Calculated properties

crystal & symmetry & system & functional & remark & result & experiment \\
\hline
Ir3PtGe4 & P4/mmm & - & LDA & - & electronic density of states near the Fermi level (within about 0.2 eV) 0.669 states/eV per atom & - \\
HfTiSi & P4/nmm & ε_[110] = +1.6%, uniaxial & r2SCAN & - & lowest optical-branch frequency at the BZ center (negative for an imaginary mode) 104.7 cm^-1 & - \\
CaLaIrIn & Amm2 & - & PBEsol & without LO-TO splitting & top zone-centre optical mode 179 cm^-1 & - \\
MgHg2ZnTe4 & I-42m & - & r2SCAN & - & CBM effective mass 0.07 m₀ & - \\
Ba2Zn4Bi3P & C222 & biaxial ε∥ = +1.5%, (001) plane & r2SCAN & - & volume per atom 26.9 A^3/atom & - \\
ordered CdSe0.75Te0.25 & R3m & - & r2SCAN+SOC & - & calculated band gap 0.25 eV & - \\
CdPd5As & P4/mmm & - & PBEsol & - & lowest optical-branch frequency at the BZ center (negative for an imaginary mode) 90.53 cm^-1 & - \\
InNiO2 & C2/m & - & vdW-DF-cx & - & magnetization M 0.22 μ_B/atom & - \\
K2CaMgAs2 & P-4m2 & - & r2SCAN & - & CBM effective mass 0.20 m₀ & - \\
Sr2SiO4 & Fddd & - & rigid-ion Morse (force field) & - & lowest optical-branch frequency at the BZ center (negative for an imaginary mode) 52.66 cm^-1 & - \\
CaZn2In & P4/mmm & in the unit cell of CaAu2In & HSE06 & - & calculated band gap 0.00 eV & - \\
Sn3Se2Te & C2/c & - & PET-MAD-S 1.6 (machine-learned potential) & - & bulk elastic modulus 42 GPa & - \\
RbTlPdF3Br & Pm & -2% biaxial strain in the (001) plane & GW (G₀W₀@HSE06) & - & calculated minimum direct band gap 4.745 eV & - \\
Cd4MgBeSe5Te & Cm & - & PET-OMat-S (machine-learned potential) & - & lowest optical-branch frequency at the BZ center (negative for an imaginary mode) 33.82 cm^-1 & - \\
In3GaPAs3 & P3m1 & - & r2SCAN & - & volume per atom 26.4 A^3/atom & - \\
AgGaTe2 & R3m & - & PET-OMat-S (machine-learned potential) & - & volume per atom 32.4 A^3/atom & AgGaTe2 (I-42d): volume = 29.51 Å³/atom (diffraction) \\